Crystal & Space group & expt. & Theory & Remark & Result \\
\hline
SrAu4Ag & F-43m, No. 216 & - & PET-MAD-S 1.6 (machine-learned potential) & - & B0 95 GPa \\
PtPdAg4 & Pmmm, No. 47 & - & GGA-PBEsol & - & lowest ω_opt(Γ) (< 0 if imaginary) 51.58 1/cm \\
In3AuO6 & P-1, No. 2 & - & MACE-MPA-0 (machine-learned potential) & - & atomic volume 12.9 A^3/atom \\
AgCu5 & P-62m & - & r²SCAN & - & bulk resistivity × MFP, c direction 7.852 10⁻¹⁶ Ω m² \\
AgB & I4/mmm, No. 139 & - & r²SCAN & - & lowest ω_opt(Γ) (< 0 if imaginary) 95.18 1/cm; phonon-induced electrical resistivity parallel to the basal plane at room temperature 11.07 μΩ cm; phonon resistivity ρph parallel to c at room temperature 18.39 μΩ cm; λe-ph 0.428; electron mean free path at room temperature 9.331 nm \\
CuSn & P2_1/m, No. 11 & CuSn (P63/mmc): volume 19.33 Å³/atom (diffraction) & HSE & - & atomic volume 18.6 A^3/atom \\
BaSrSbCl & R3m, No. 160 & - & PBEsol+D3(BJ) & - & atomic volume 33.7 A^3/atom \\
Nb2PtAu & I4/mmm & - & r2SCAN+rVV10 & - & formation energy from the elements -0.40 eV per atom \\
Ga2AlSb2As & Imm2, No. 44 & - & r²SCAN & - & lowest ω_opt(Γ) (< 0 if imaginary) 62.02 1/cm; average lattice thermal conductivity at room temperature 28.42 W m⁻¹ K⁻¹; isotopically pure lattice thermal conductivity κ_pure at room temperature, averaged over x, y and z 28.93 W m⁻¹ K⁻¹ \\
Li2ReBr4Cl2 & P-1, No. 2 & - & DD-r2SCANH & not the ground state & calculated energy gap 3.61 eV \\
InAl4P5 & Imm2, No. 44 & - & PET-OMat-S (machine-learned potential) & - & B0 77 GPa \\
Mg3Au2Cu & Cmmm, No. 65 & - & GGA-PBEsol & - & lowest ω_opt(Γ) (< 0 if imaginary) 31.28 1/cm \\
Ti3Zn2Cd & Cmmm, No. 65 & - & LDA & - & net magnetization 0.00 Bohr magnetons per atom \\
SrPbNb2O8 & C2/m, No. 12 & - & GGA-PBEsol & - & B0 42 GPa \\
K2MgZnSTe2 & Cm, No. 8 & - & LDA & - & CBM effective mass 0.20 mₑ \\
IrRh & R-3m, No. 166 & - & SCAN & - & atomic volume 13.5 A^3/atom \\